Simulation summary

MACE-MPA-0 (machine-learned potential) predicts that K3SbS4 (Cmc21) has a volume of 31.3 Å³/atom. In experiments on it, the volume is 29.12 Å³/atom (diffraction).
DFT-PBEsol gives SrGaGeH (P3m1, trigonal) an elastic constant C33 of 63.04 GPa, an elastic constant C44 of 40.90 GPa, a Poisson's ratio (Hill average) of 0.184, a longitudinal speed of sound in a polycrystal of 4.583 km/s, a transverse speed of sound in a polycrystal of 2.851 km/s and an elastic Debye temperature of 352.0 K.
DFT-PBEsol predicts that ordered Ge0.25Si0.75C (P3m1, trigonal) (-0.5% (0001) biaxial strain) has a volume of 10.6 Å³/atom.
DFT-PBEsol predicts that MnZnPI (Cm, monoclinic) (+2.25% (010) biaxial strain) has a net moment of 0.00 μB/atom.